Cs2PdF6 (Fm-3m)
functional: r2SCAN+rVV10
magnetic moment per atom: 0.00 μB per atom

YBr₃ (yttrium bromide) (P6₃/mmc, No. 194)
functional: HSE06
calculated Eg^dir: 4.44 eV

Li₄MgS₃ (P4̄3m, No. 215)
functional: r2SCAN+rVV10
volume per atom: 18.9 Å^3/atom

Mn₂RuP₂ (P4̄m2, No. 115)
functional: r2SCAN
magnetic moment per atom: 1.18 μB per atom

KBrF₆ (potassium hexafluorobromate) (Fm3̄m, No. 225)
functional: PBE0
heat of formation: -1.42 eV atom⁻¹

Mn2PdTe3 (P-6m2)
functional: r2SCAN+rVV10
maximum local magnetic moment: 4.36 Bohr magnetons
μ_0M_s: 0.00 T
Fermi-level spin polarization magnitude: 0.0 %
min(E_non-FM) − EFM: -114 meV per magnetic atom

delafossite copper gallium oxide (R3̄m, No. 166), against: water
functional: DD-RSH-CAM
calculated electronic band gap from the dielectric-dependent range-separated hybrid DD-RSH-CAM: 3.23 eV
observed: band gap = 2.55 eV (powder, optical absorption)

GdNb₂Mo₃H₄ (P4/mmm, No. 123)
functional: r2SCAN
maximum local magnetic moment: 6.91 Bohr magnetons
μ_0M_s: 0.70 T
Fermi-level spin polarization magnitude: 34 %
min(E_non-FM) − EFM: 1 meV per magnetic atom